r²SCAN+rVV10 run on GeSe in P63mc finished: magnetic moment = 0.0 μB/atom
PBE run on dhcp La finished: formation energy from the elements = 0.0 eV atom⁻¹
r²SCAN run on LaInO3 in Imma finished: magnetic moment = 0.0 μB/atom
r²SCAN run on La2Ir2Al in C2/c finished: computed energy band gap = 0.0 eV
r²SCAN+rVV10 run on HfCl2F2 in I4/mmm finished: conduction-band effective mass = 1.17 m₀
PBE run on RhB in P63/mmc, (10-11) surface finished: vacuum work function = 5.2 eV
r²SCAN run on tetragonal SrTiO3 in I4/mcm finished: computed smallest valence-to-conduction band separation at the same k-point = 2.31 eV; vs measured: band gap = 3.26 eV (perovskite, single crystal, 3 K, optical absorption)
r²SCAN run on ThPt3B in P4mm finished: magnetic moment = 0.0 μB/atom
VASP (HSE06) run on (111)-oriented silicon with a mixed monolayer (⅓ I, ⅔ CH3) under an applied strain of +1.5% finished: ionisation potential = 4.87 eV, electron affinity χ = 3.81 eV
r²SCAN run on orthorhombic SmCoO3 finished: formation energy from the elements = -2.6 eV atom⁻¹
rev-vdW-DF2 run on BaTeI in Immm finished: cell volume per atom = 44 Å³/atom
r²SCAN run on CsZr2Te3 in P-6m2, (0001) surface finished: γ_surf = 0.3 J m-2
r²SCAN run on LaScMg2 in Fm-3m finished: magnetic moment = 0.0 μB/atom
VASP (PBEsol with hybrid band edges) run on SnSe doped to 10^20 atoms/cm³ with sodium and to 10^19.4 atoms/cm³ with lead (grown at 700 °C, anion share 1) finished: log₁₀(p/cm⁻³) = 20.05, acceptor depth = 0.00163 eV, common logarithm of the compensating charge per cubic centimetre = 16.45, chemical-potential supersaturation = -0.201 eV
r²SCAN+U run on layered LiVO2 in R-3m finished: cell volume per atom = 9 Å³/atom
Our DFT code (PBEsol) run on GaN: GaN with 3 F added and 1 Ga removed, in charge state +1, structure 62a7cd finished: E − E_initial = 0.27 eV